PBEsol predicts that W5Co [Cmmm] (under 2.5 GPa) has a DOS within ~0.2 eV of E_F of 0.908 states/eV per atom, a DOS spin polarization near E_F of -18.74 % and a highest spin magnetic moment among all atomic sites of 1.210 Bohr magnetons. r2SCAN predicts that Nb2VSi6 [C222] has a DOS within ~0.2 eV of E_F of 0.404 states/eV per atom. PBEsol predicts that CoNi3B2 [Fmm2] has a DOS within ~0.2 eV of E_F of 0.729 states/eV per atom, a DOS spin polarization near E_F of -15.68 % and a highest spin magnetic moment among all atomic sites of 0.689 Bohr magnetons. PBE predicts that PdNiGaAl [P4mm] has a DOS within ~0.2 eV of E_F of 0.364 states/eV per atom and a Fermi-surface average of v_F of 8.041 10⁵ m/s. LAK gives NbSi2C3 [I-4m2] (uniaxially strained by -2% along [001]) a DOS within ~0.2 eV of E_F of 0.428 states/eV per atom. PBEsol gives L11 PtCu [R-3m] (+1% biaxial strain in the (0001) plane) a DOS within ~0.2 eV of E_F of 0.469 states/eV per atom and a Fermi-surface average of v_F of 6.786 10⁵ m/s. PBE gives InGaNAs [P3m1] (uniaxially strained by +2% along [0001]) a DOS within ~0.2 eV of E_F of 0.118 states/eV per atom. r2SCAN predicts that Pt6Ge2Si [P-6] (-1.6% biaxial strain in the (11-20) plane) has a DOS within ~0.2 eV of E_F of 0.185 states/eV per atom, an energy relative to the unstrained structure of 1.462 meV/atom and an average in-plane stress (tensile positive) of -1.049 GPa. vdW-DF-cx predicts that AgAuB2C2 [P-3m1] (biaxial ε_∥ = -3%, (0001) plane) has a DOS within ~0.2 eV of E_F of 0.245 states/eV per atom. r2SCAN gives Pt6GeIn [P4/mmm] (under 1.5 GPa) a DOS within ~0.2 eV of E_F of 0.477 states/eV per atom. AM05 predicts that Sr2MnWO6 [Fm-3m] (lattice parameters set to Sr2CuWO6 values) has a DOS within ~0.2 eV of E_F of 0.287 states/eV per atom, a DOS spin polarization near E_F of 27.11 % and a highest spin magnetic moment among all atomic sites of 3.927 Bohr magnetons. When unstrained Sr2MnWO6 (P21/c) is measured, the ordered moment is 4.54 μB (for Mn, 2.4 K, neutron powder diffraction). PBE gives VO2 [I41/amd] a DOS within ~0.2 eV of E_F of 0.632 states/eV per atom, a DOS spin polarization near E_F of 97.62 % and a highest spin magnetic moment among all atomic sites of 1.070 Bohr magnetons. PBEsol gives MnAl3 [Pm-3m] a DOS within ~0.2 eV of E_F of 0.520 states/eV per atom, a Fermi-surface average of v_F of 4.282 10⁵ m/s, a DOS spin polarization near E_F of -35.47 %, an isotropic shear modulus μ (Hill approximation) of 72.69 GPa, a polycrystalline Young's modulus (Hill) of 181.2 GPa and a stiffness matrix element C11 of 196.3 GPa. r2SCAN gives rock-salt NbC [Fm-3m] a DOS within ~0.2 eV of E_F of 0.363 states/eV per atom, a Fermi-surface average of v_F of 8.250 10⁵ m/s, an isotropic shear modulus μ (Hill approximation) of 203.8 GPa, a polycrystalline Young's modulus (Hill) of 501.8 GPa, a stiffness matrix element C11 of 661.3 GPa and a stiffness matrix element C12 of 135.7 GPa. As measured, it has a shear modulus of 188 GPa (B1, 300 K), a Young's modulus of 580 GPa, a C11 of 620 GPa (rock salt, single crystal) and a C12 of 200 GPa (rock salt, single crystal). LDA gives InLiO [P4/mmm] (remark: doubtful) a DOS within ~0.2 eV of E_F of 0.165 states/eV per atom. PBEsol predicts that BaYMn2O5 [P4/mmm] (uniaxially strained by +2.4% along [001]) (remark: not the ground state) has a DOS within ~0.2 eV of E_F of 0.260 states/eV per atom, a DOS spin polarization near E_F of 23.97 %, a highest spin magnetic moment among all atomic sites of 3.635 Bohr magnetons, an energy relative to the unstrained structure of 1.914 meV/atom and a uniaxial stress (+ tensile, − compressive) of 2.547 GPa. Experiment gives unstrained BaYMn2O5 (P4/nmm) an ordered moment of 3.91 μB (for Mn, powder neutron diffraction). r2SCAN gives delta′-Ti2N [I4_1/amd] (biaxial ε_∥ = -1%, (100) plane) a DOS within ~0.2 eV of E_F of 0.425 states/eV per atom. PBE predicts that Co2RuSi [Fm-3m] (lattice parameters set to Co2MnSi values) has a DOS within ~0.2 eV of E_F of 1.346 states/eV per atom, a Fermi-surface average of v_F of 2.105 10⁵ m/s, a DOS spin polarization near E_F of -55.51 % and a highest spin magnetic moment among all atomic sites of 1.239 Bohr magnetons. r2SCAN predicts that CoAs [Pnma] has a DOS within ~0.2 eV of E_F of 0.561 states/eV per atom. PBE gives rhombohedral Sb [R-3m] (+0.5% uniaxial strain along [11-20]) (remark: doubtful) a DOS within ~0.2 eV of E_F of 0.059 states/eV per atom. MS2 gives Mo a DOS within ~0.2 eV of E_F of 0.585 states/eV per atom and a Fermi-surface average of v_F of 8.146 10⁵ m/s. WC gives ZrTa2WC4 [Cmmm] (biaxial ε_∥ = +3%, (010) plane) a DOS within ~0.2 eV of E_F of 0.326 states/eV per atom, an energy relative to the unstrained structure of 46.94 meV/atom and an average in-plane stress (tensile positive) of 20.69 GPa. LDA predicts that HfZrCl6 [P312] has a DOS within ~0.2 eV of E_F of 0.694 states/eV per atom. AM05 gives WNi2Al [Fm-3m] (under 16 GPa) a DOS within ~0.2 eV of E_F of 0.609 states/eV per atom. GFN1-xTB (tight binding) predicts that ZrSe2 [P6_3/mmc] (remark: doubtful: it relaxed to a cell whose proportions differ from the given one's by over 8%) has a DOS within ~0.2 eV of E_F of 0.356 states/eV per atom and a relative total energy (P42/nmc phase taken as zero) of 124.2 meV/atom. rev-vdW-DF2 gives GeSi4C5 [R3m] (under 6 GPa) a DOS within ~0.2 eV of E_F of 0.166 states/eV per atom. PBEsol gives PtPdSn8 [C222] (uniaxially strained by +2% along [100]) a DOS within ~0.2 eV of E_F of 0.339 states/eV per atom, an energy relative to the unstrained structure of 2.345 meV/atom and a uniaxial stress (+ tensile, − compressive) of 1.852 GPa. r2SCAN+rVV10 predicts that InGaSb2N4 [P3m1] has a DOS within ~0.2 eV of E_F of 0.230 states/eV per atom. LDA gives Ta3Zr2NbN3 [Cm] a DOS within ~0.2 eV of E_F of 0.331 states/eV per atom. PBEsol predicts that Cd7Si [P4/mmm] (uniaxially strained by +1% along [001]) has a DOS within ~0.2 eV of E_F of 0.355 states/eV per atom and a uniaxial stress (+ tensile, − compressive) of 0.702 GPa. PBE predicts that HfMoN2 [P-6m2] has a DOS within ~0.2 eV of E_F of 0.607 states/eV per atom and a Fermi-surface average of v_F of 2.821 10⁵ m/s. PBEsol predicts that Hf2Ta2NbC5 [R-3m] (biaxial ε_∥ = -2%, (0001) plane) has a DOS within ~0.2 eV of E_F of 0.267 states/eV per atom, an energy relative to the unstrained structure of 18.41 meV/atom and an average in-plane stress (tensile positive) of -13.06 GPa.